- CaMg₂H₆ in P4/mmm, (110) plane strained biaxially by +2.4%, remaining dimensions unchanged: DFT (PBEsol) calculated smallest direct gap 2.194 eV
- C₃IN in P2₁/m: RS-DDH calculated smallest direct gap 5.514 eV
- chalcopyrite zinc silicon nitride: LDA+U calculated smallest direct gap 3.518 eV
- TiSHI in R3m: rVV10 calculated smallest direct gap 1.203 eV
- Ba2CdB2O6 in C2/m: RS-DDH calculated smallest direct gap 6.191 eV
- K₃WO₃F₃ in R3: r2SCAN meta-GGA calculated smallest direct gap 5.053 eV; vs measured: K3WO3F3 (monoclinic, Cm): band gap = 4.3 eV (298 K)
- CaIn₂S₃O in Cm: HSE06 hybrid DFT calculated smallest direct gap 2.559 eV, G_Hill 31.23 GPa, E_VRH 79.80 GPa, VRH Poisson's ratio 0.278, longitudinal wave speed cL in a polycrystal 4.875 km/s, speed of sound (shear waves, polycrystal) 2.704 km/s
- RbAgC₂ in P4/mmm: DFT (PBEsol) calculated smallest direct gap 2.583 eV
- InGa₄AlSb₆ in P3m1, -4.5% strain along [112̄0], no Poisson relaxation: r2SCAN meta-GGA (remark: doubtful: the gap is so narrow that the bands may be crossed or inverted) calculated smallest direct gap 0.088 eV
- GaAl₂N₃ in I4/mmm, (001) plane strained biaxially by -2.4%, remaining dimensions unchanged: mTASK calculated smallest direct gap 5.406 eV; vs measured: GaAl2N3 (alloy, P63mc): band gap = 4.87 eV (film, optical transmittance and reflectance)
- Fr₂CuAgTiTe₄ in C222: HISS+SOC calculated smallest direct gap 2.361 eV
- magnesium sulfate in I4̄: HSE06 hybrid DFT calculated smallest direct gap 7.439 eV
- Mg₈SeTe₇ in P3m1: r²SCAN+rVV10 calculated smallest direct gap 2.685 eV
- MgB2GeO6 in R-3, +1.5% biaxial strain in the (11-20) plane: HISS+SOC calculated smallest direct gap 7.677 eV
- zirconia in Pnma: r2SCAN meta-GGA calculated smallest direct gap 4.708 eV; vs measured: ZrO2 (monoclinic, P21/c): smallest direct gap = 5.3 eV (electron energy loss spectroscopy)
- AcHgO₆I in P312, (0001)-plane biaxial strain: -1.5%: HSE06 hybrid DFT calculated smallest direct gap 3.264 eV
- TiSiC₂ in R3m, (0001)-plane biaxial strain: +2%: HISS calculated smallest direct gap 2.290 eV, E(ε) − E(0) 12.71 meV/atom, mean biaxial stress (tension positive) 8.580 GPa
- GaAl4N5 in I4/m, +1.5% uniaxial strain along [001]: DD-r²SCANH calculated smallest direct gap 5.831 eV
- copper(I) tetracyanoborate in P4̄3m: HISS calculated smallest direct gap 5.637 eV
- MgPb₂S₂Se in I4/mmm, at p = 2 GPa: HSE06 hybrid DFT calculated smallest direct gap 1.606 eV
- CB₄Cl₆O in R3m, at p = 3 GPa: r²SCAN+D3(BJ) calculated smallest direct gap 4.389 eV
- PbSi₄C₅ in P3m1: TPSSh calculated smallest direct gap 1.627 eV
- Cd₃ZnS₄ in P4̄3m: PBEsol+D3(BJ) calculated smallest direct gap 1.264 eV
- Na3LiSr2O4 in Cm, +2% biaxial strain in the (100) plane: RS-DDH calculated smallest direct gap 5.616 eV